Calculated properties

Compound & Space group & System & experiment & Theory & Remark & Result \\
\hline
α-Mg$_{2}$C$_{3}$ & - & Y at the Mg position ($\mathrm{Y_{Mg}}$), sublattice concentration 1/16 & - & optPBE-vdW & - & substitution energy E$_{sub}$ 0.10 eV \\
Co$_{3}$Pt$_{3}$Ni$_{2}$ & Immm & (100) surface, 7.3 Å thin film & - & HSE06 & - & calculated bandgap energy 0.00 eV \\
CoCrS$_{2}$Br$_{2}$ & P2$_{1}$/m & free-standing 2D crystal, 1-layer & - & rev-vdW-DF2 & - & total magnetic moment per atom 0.50 Bohr magnetons per atom \\
Be2ZnTe3 & Cc & (010) surface, 6.1 Å film & - & LDA & doubtful: it includes the strain energy of another functional's geometry & surface energy γ 0.65 J m⁻² \\
ScCuAgAl$_{3}$ & P6$_{3}$/mmc & - & - & r2SCAN & doubtful: the cell and its end members may not have kept one structure & ΔH$_{mix}$ relative to ScCu$_{2}$Al$_{3}$ (P6/mmm) and ScAg$_{2}$Al$_{3}$ (P6/mmm) 23.12 meV per atom \\
ordered Cd$_{0.25}$Zn$_{0.75}$S$_{0.5}$Se$_{0.5}$ & Cm & Cu at the Cd position ($\mathrm{Cu_{Cd}}$), sublattice concentration 1/4 & - & r2SCAN & - & calculated widest gap in the density of states around E$_{F}$ 1.725 eV; calculated occupied-unoccupied gap 0.000 eV \\
TiMoC2 & R-3m & (10-10) surface, 5.3 Å film & - & r2SCAN & - & mean NN distance 1.979 Å; separation of the film's two opposite outermost atomic planes 4.318 Å; shortest nearest-neighbor distance 1.897 Å \\
CaCu$_{4}$As$_{2}$ & P4$_{2}$/mnm & - & - & r2SCAN & - & E$_{form}$ -0.43 eV atom⁻¹ \\
In$_{5}$AlP$_{4}$Sb$_{2}$ & P1 & - & - & r2SCAN+SOC & - & calculated occupied-unoccupied gap 0.085 eV \\
Hf$_{5}$CN$_{4}$ & I4/mmm & - & - & r2SCAN & - & unit cell dimension a 3.214 Å; lattice constant c 22.79 Å; density 13.55 g cm⁻³; mean NN distance 2.266 Å; shortest nearest-neighbor distance 2.261 Å \\
ordered SrPd$_{2}$In$_{0.75}$Ga$_{0.25}$ & Fmm2 & - & - & PET-OMat-S (machine-learned potential) & - & cell volume per atom 24.1 Å^3/atom \\
ordered Mg$_{0.4}$Cd$_{0.6}$S & Imm2 & (100) surface, 8.1 Å thin film & - & PET-OMAD-S (machine-learned potential) & - & surface energy γ 0.49 J m⁻² \\
Zr$_{4}$CoAg & P4/mmm & (110) surface, 9.0 Å thin film & - & r2SCAN & doubtful & electron work function 3.77 eV \\
W$_{2}$Co$_{3}$Pt$_{4}$ & C2/m & (110) surface, 10.3 Å thin film & - & PBEsol & - & electron work function 4.66 eV \\
hexagonal ZnTe & P6$_{3}$mc & Nb at the Zn position ($\mathrm{Nb_{Zn}}$), sublattice concentration 1/18 & ZnTe (P63mc): band gap 2.3 eV (nanostructure, micro-photoluminescence of single nanowires at room temperature) & r2SCAN+D3(BJ) & - & calculated widest gap in the density of states around E$_{F}$ 0.783 eV; calculated occupied-unoccupied gap 0.000 eV \\
Rh3In & Pmmn & - & - & r2SCAN+D3(BJ) & - & cell volume per atom 14.9 Å^3/atom \\